Simulation summary

Measurements on TiGe2 (Fddd) find a volume of 15.97 Å³/atom (diffraction). TiSi2-type titanium digermanide was studied in r2SCAN, where its atomic volume equals 15.8 Å³ per atom.
In experiments on NaFeO2 (Pna21), the volume is 13.60 Å³/atom (diffraction). alpha-sodium ferrite was studied in PET-OMat-S (machine-learned potential) (remark: not the ground state), where its atomic volume equals 11.0 Å³ per atom.